DFT results

When unstrained LaN (Fm-3m) is measured, the volume is 18.30 Å³/atom (diffraction). Calculations on rock-salt LaN (Fm-3m) (+1.2% uniaxial strain along [001]) with MACE-MPA-0 (machine-learned potential) yield a V/N of 19 Å3/atom. With PET-OMat-S (machine-learned potential), we obtain for orthorhombic FeCoB (Ima2) a V/N of 9 Å3/atom. With GGA-PBEsol, we obtain for Pb3ZrPtSe7 (I4mm) a V/N of 27 Å3/atom. With GGA-PBE, we obtain for trigonal CuAg2Co3 (P3m1) a V/N of 14 Å3/atom. Calculations on tetragonal NiPtFe3 (P4mm) (uniaxial strain ∥ [001]: +1.6%) with PET-OMat-S (machine-learned potential) yield a V/N of 13 Å3/atom. Calculations on rhombohedral ordered ZnS0.5Se0.5 (R3m) with r²SCAN yield a V/N of 21 Å3/atom. With GGA-PBEsol, we obtain for orthorhombic ordered Zr0.5Ti0.5Si0.5Ge0.5 (Pmmm) (uniaxial strain ∥ [001]: +3%) a V/N of 17 Å3/atom. In experiments on NiO (Fm-3m), the volume is 9.11 Å³/atom (diffraction). Calculations on tetragonal NiO (P4/nmm) with rVV10 yield a V/N of 11 Å3/atom. In experiments on unstrained InAs (F-43m), the volume is 27.79 Å³/atom (diffraction). With r²SCAN, we obtain for zinc-blende InAs (F-43m) (+2.25% biaxial strain in the (110) plane) a V/N of 29 Å3/atom. With PET-MAD-S 1.6 (machine-learned potential), we obtain for hexagonal PbPtBa (P-6m2) a V/N of 31 Å3/atom. With LDA, we obtain for cubic ordered InSb0.75As0.25 (P-43m) a V/N of 32 Å3/atom. In experiments on unstrained AuAl2 (Fm-3m), the volume is 18.00 Å³/atom (diffraction). Calculations on tetragonal AuAl2 (I4/mcm) (+0.75% equibiaxial strain in (110)) with EAM (force field) yield a V/N of 19 Å3/atom.